DFT results

Experimentally, CaMgC2O6 (R-3) has a bulk modulus of 94.8 GPa (Voigt-Reuss-Hill average of ultrasonic constants). vdW-DF2 gives dolomite (CaMgC2O6) a bulk elastic modulus of 91 GPa. PBE gives KSb5S8 (space group Pc) a ΔHf of -0.40 eV per atom.